Simulation summary

DFT-PBEsol predicts that Ti2TaRuO8 in Immm, #71 has a max. atomic spin moment m_s of 0.580 Bohr magnetons. DFT-PBEsol gives NbMo2 in P-3m1 a frequency of the lowest Γ-point optical mode (negative values denote imaginary frequencies) of 102.2 1/cm. DFT-PBEsol gives the (010) surface of Ta2O5 in Cmmm (19.5 Å film) an ionisation energy of 5.64 eV. DFT-PBEsol predicts that the (11-20) surface of rhombohedral LaOF in R-3m (6.0 Å film) has a γ_surf of 0.92 J/m2. r2SCAN+rVV10 gives Ti2CTe2 in I4/mmm, #139 a density of electronic states g(E) within roughly 0.2 eV on either side of the Fermi level of 0.721 states/eV per atom. DFT-PBEsol predicts that the (001) surface of W2MoSi6 in Fmmm (20.4 Å film) has an E_vac − E_F of 4.37 eV. HSEsol predicts that the (0001) surface of alpha-quartz SiO2 in P3121 (7.3 Å film) has an E_vac − E_CBM of 4.51 eV. When SiO2 (amorphous) is measured, the electron affinity is 0.9 eV (298 K). DFT-PBEsol gives the LaFeSi(100) surface in P4/nmm, #129 (d_slab = 6.1 Å) a density of electronic states g(E) within roughly 0.2 eV on either side of the Fermi level of 1.028 states/eV per atom, a DOS spin polarization near E_F of -35.36 % and a max. atomic spin moment m_s of 1.323 Bohr magnetons. DFT-PBEsol gives a (010) film of SnSiO4 (about 10 Å thick ({110} on the underlying tetragonal axes), with S for the outermost O) an E_vac − E_F of 5.51 eV. SevenNet-l3i5 (machine-learned potential) predicts that the ordered Mg0.5Zn0.5O(11-20) surface in P3m1, #156 (d_slab = 8.2 Å) has a γ_surf of 1.10 J/m2. DFT-PBE predicts that Cl substituting for O in ZrOS in P2_13, #198 (1/8 substitution) has a theoretical maximum gap around the Fermi energy of 2.027 eV and a theoretical energy gap between occupied and unoccupied states of 0.000 eV. DFT-PBEsol gives the BaPtSi3(100) surface in I4mm, #107 (d_slab = 4.4 Å) a γ_surf of 0.99 J/m2. Stillinger-Weber (force field) predicts that wurtzite HgS in P6_3mc, #186 has a volume per atom of 25.1 Å^3/atom. In experiments on HgS (F-43m), the volume is 25.05 Å³/atom (diffraction). DFT (LDA) predicts that a neutral Se vacancy (3-fold site) in a sheet of Sb4SSe2Te3 (20-atom cell) (remark: doubtful) has an ionisation energy of 4.55 eV. GFN1-xTB (tight binding) predicts that Bi substituting for Mo in ZrMoS4 in P-6m2, #187 (1/4 substitution) (remark: doubtful: it relaxed to a cell whose proportions differ from the given one's by over 8%) has a density of electronic states g(E) within roughly 0.4 eV on either side of the Fermi level of 0.449 states/eV per atom. SevenNet-0 (machine-learned potential) gives Ga5Al3N3SbAs4 in P3m1, #156 an elastic modulus C44 of 17.57 GPa and an ω_max(Γ) of the simulation cell of 633.0 1/cm.